Calculated properties

EAM (force field) predicts that Au2Ag in P-3m1 has an atomic volume of 16.9 Å³ per atom.
PBE gives SnO2 in P42/nmc (remark: doubtful) an atomic volume of 11.8 Å³ per atom. In experiments on SnO2 (P42/mnm), the volume is 11.91 Å³/atom (diffraction).
LDA gives MoSn2S6 in R-3 an atomic volume of 20.1 Å³ per atom.
PET-OMat-S (machine-learned potential) predicts that Sr2WCrO6 in P4/mmm has an atomic volume of 12.9 Å³ per atom.